Calculations on TlCuW2O8 (space group P2) with r²SCAN yield a formation energy from the elements of -1.75 eV per atom.
Calculations on ScPtSi (space group Pnma) with r²SCAN yield a formation energy from the elements of -1.27 eV per atom.
With r²SCAN+rVV10, we obtain for Ba2PaP3 (space group C2/m) a formation energy from the elements of -1.37 eV per atom.
Calculations on TlMg2Br6 (space group P-1) with r²SCAN+rVV10 yield a formation energy from the elements of -1.28 eV per atom.
Calculations on Sr4GeO6 (space group R-3c) with HSE yield a formation energy from the elements of -2.55 eV per atom.
With r²SCAN+rVV10, we obtain for Ra7SrO8 (space group P4/mmm) a formation energy from the elements of -2.63 eV per atom.
With r²SCAN, we obtain for antifluorite Mg2Ge (space group Fm-3m) a formation energy from the elements of -0.35 eV per atom. Experiment gives it a formation enthalpy of -103 kJ/mol (least negative of the published measurements).
Calculations on NaCoPt2O6 (space group R3) with r²SCAN yield a formation energy from the elements of -1.02 eV per atom.
With GGA-PBE, we obtain for K3Au3Sb2 (space group R-3m) a formation energy from the elements of -0.47 eV per atom.
Calculations on BiZnO2Cl (space group P4mm) with r²SCAN+rVV10 yield a formation energy from the elements of -1.52 eV per atom.
Calculations on BaMn2SbAs (space group I4mm) with r²SCAN yield a formation energy from the elements of -0.86 eV per atom.
With r²SCAN, we obtain for RbLiSiF6 (space group P-31c) a formation energy from the elements of -3.38 eV per atom.
With HSE, we obtain for LuZrNS2 (space group P21/c) a formation energy from the elements of -1.97 eV per atom.
With r²SCAN+rVV10, we obtain for CsK2Au3Bi2 (space group R-3m) a formation energy from the elements of -0.44 eV per atom.
With r²SCAN, we obtain for CuMn(PO4)2 (space group P-1) a formation energy from the elements of -1.99 eV per atom.
Calculations on Na2Ir3Pt3B4 (space group P6/mmm) with r²SCAN yield a formation energy from the elements of -0.36 eV per atom.
Calculations on Cs3FeO3 (space group Amm2) with r²SCAN+rVV10 yield a formation energy from the elements of -1.52 eV per atom.
Calculations on FeRuO3F2 (space group Cc) with r²SCAN yield a formation energy from the elements of -1.68 eV per atom.
With r²SCAN, we obtain for KLaTc2O6 (space group P63/mmc) a formation energy from the elements of -2.21 eV per atom.
Calculations on BiSb (space group Pnma) with r²SCAN+D4 yield a formation energy from the elements of 0.02 eV per atom.
With PBE0, we obtain for Li2BeOF2 (space group R3m) a formation energy from the elements of -2.94 eV per atom.
With r²SCAN, we obtain for Li2MnN2H2 (space group Ibam) a formation energy from the elements of -0.55 eV per atom.
With r²SCAN+rVV10, we obtain for RbMn3CrO8 (space group P2/m) a formation energy from the elements of -2.17 eV per atom.
Calculations on BaF2 (space group P-6) with HSE yield a formation energy from the elements of -3.97 eV per atom. Measurements on BaF2 (Fm-3m) find a formation enthalpy of -286.9 kcal/mol (single crystal, 298 K).